Calculated properties

bismuth sulfide (BiS2) [C2/m], (001)-plane biaxial strain: +1%
functional: PBE+D3
strain energy E_s: 1.694 meV/atom
mean in-plane stress σ_∥ (positive = tensile): 1.102 GPa

indium aluminum oxide (InAlO3) [R3c], (11-20)-plane biaxial strain: +4.5%
functional: PBE+D3
computed lowest direct bandgap: 2.030 eV

HfZrTiSe6, sheet
functional: r²SCAN
electron affinity (EA): 5.36 eV

rutile ZnF2
functional: HSE06@PBE
computed lowest direct bandgap: 6.113 eV
experiment: band gap 7.0 eV

yttrium indium nitride (YInN2) [I4_1/amd]
functional: PET-OMat-S+D3(BJ) (machine-learned potential)
incompressibility: 164 GPa

BN [P-6m2], ε = +3% along [11-20], all other strain components zero
functional: rev-vdW-DF2
computed lowest direct bandgap: 4.279 eV
experiment: BN (hexagonal (h-BN), P63/mmc): smallest direct gap 6.4 eV (film, 300 K, photocurrent spectroscopy)

Mg3Zn5SSe7 [Pm]
functional: TPSS
computed bandgap energy: 1.81 eV

cubic perovskite AlBiO3 [Pm-3m]
functional: r²SCAN
cell volume per atom: 10.6 Å³/atom

intermetallic Fe5Mn3 [Cmmm]
functional: GGA-PBE
remark: doubtful
cell volume per atom: 11.4 Å³/atom

Al5YN6 [P4/mmm]
functional: r²SCAN
cell volume per atom: 9.6 Å³/atom

nickel nitride (Ni3N4) [Fd-3m], fixed Ni3O4 cell
functional: GGA-PBEsol
incompressibility: 217 GPa

lead ruthenium oxide (PbRu3O8) [Cmmm], (001)-plane biaxial strain: -1%
functional: GGA-PBE
average DOS within approximately ±0.4 eV of the Fermi level: 0.604 states/eV per atom
strain energy E_s: 1.977 meV/atom
mean in-plane stress σ_∥ (positive = tensile): -2.577 GPa

gallium aluminum arsenide (Ga5AlAs6) [P3m1]
functional: HSE
computed lowest direct bandgap: 1.490 eV

Sn3Si5 [P-43m]
functional: GFN1-xTB (tight binding)
remark: without LO-TO splitting
maximum zone-center phonon frequency (no LO-TO splitting): 437 cm-1

zirconium niobium oxide (Zr3NbO8) [P4/mmm], P = 4.5 GPa
functional: PBE+rVV10L
remark: doubtful
average DOS within approximately ±0.4 eV of the Fermi level: 0.273 states/eV per atom

Hg2ZnTe3 [Imm2], +1.5% biaxial strain in the (010) plane, other dimensions held
functional: PET-OMAD-S+D3(BJ) (machine-learned potential)
strain energy E_s: 4.524 meV/atom
mean in-plane stress σ_∥ (positive = tensile): 1.504 GPa

Ge3Si [P3m1], under biaxial strain of +1.5% in the (0001) plane, other dimensions fixed
functional: GFN1-xTB (tight binding)
softest optical mode frequency at q = 0 (negative if unstable): 44.02 cm-1

Li2TiMoO6 [Pmm2]
functional: HSE
computed bandgap energy: 2.41 eV

Y2AsPSe8 [I-4m2]
functional: SevenNet-l3i5 (machine-learned potential)
incompressibility: 35 GPa

lanthanum lutetium scandium oxide (LaLuSc2O6) [Pm], fixed LaLuY2O6 cell
functional: r²SCAN
avg. NN distance r_NN: 2.164 Å
average Sc-site bond length (first coordination sphere): 2.211 Å

SiC [P-6m2]
functional: LDA
computed bandgap energy: 1.52 eV
experiment: SiC (hexagonal, P63mc): band gap 3.26 eV

cubic TlI
functional: r²SCAN
cell volume per atom: 38.2 Å³/atom
experiment: volume 36.99 Å³/atom (diffraction)

chromium oxide (Cr2O3) [R-3c], (0001)-plane biaxial strain: -0.5%
functional: GGA-PBEsol
cell volume per atom: 9.3 Å³/atom
experiment: unstrained Cr2O3 (R-3c): volume 9.64 Å³/atom (298 K, diffraction)

molybdenum tungsten sulfide (Mo3WS8) [Imm2], under uniaxial strain of +1.5% in the [001] direction
functional: PBE+D3(BJ)
a-axis lattice constant: 3.140 Å
lattice constant b: 24.12 Å
unit-cell edge length c: 5.538 Å
ρ: 5.767 g cm⁻³
avg. NN distance r_NN: 2.401 Å
distance from sulfur to the closest atom in its first coordination shell: 2.399 Å

scandium manganese aluminum arsenide (ScMn2AlAs) [I4mm]
functional: SevenNet-0 (machine-learned potential)
remark: without LO-TO splitting
maximum zone-center phonon frequency (no LO-TO splitting): 342 cm-1

intermetallic Hf4Zr3Sn [Pmm2], under uniaxial strain of -1.5% in the [010] direction
functional: GGA-PBEsol
average DOS within approximately ±0.2 eV of the Fermi level: 0.879 states/eV per atom
strain energy E_s: 2.045 meV/atom
σ (uniaxial, tension positive): -2.292 GPa

Hf2GeSiTe2 [P-4m2], (001)-plane biaxial strain: +3%
functional: GGA-PBEsol
average DOS within approximately ±0.2 eV of the Fermi level: 0.219 states/eV per atom
mean in-plane stress σ_∥ (positive = tensile): 1.009 GPa

KLi2Mn6O12 [P-3]
functional: r²SCAN
net magnetization: 1.00 μ_B/atom

intermetallic Au3La [P4/mmm]
functional: r²SCAN
average DOS within approximately ±0.2 eV of the Fermi level: 0.396 states/eV per atom
mean magnitude of the group velocity on the Fermi surface: 7.051 10⁵ m/s
isotropic shear modulus μ (Hill approximation): 12.27 GPa
isotropic Young's modulus in the Voigt–Reuss–Hill (VRH) scheme: 35.12 GPa
C11: 109.1 GPa
C12: 72.95 GPa

TaNbN2 [Pm], +2% uniaxial strain along [100], other dimensions held
functional: r²SCAN
average DOS within approximately ±0.4 eV of the Fermi level: 0.122 states/eV per atom
strain energy E_s: 7.177 meV/atom
σ (uniaxial, tension positive): 10.24 GPa

zirconium tin selenide (ZrSnSe4), nanosheet
functional: LDA
work function: 5.97 eV

cobalt nickel silicide (Co4NiSi10) [I4/m]
functional: GGA-PBE
cell volume per atom: 12.9 Å³/atom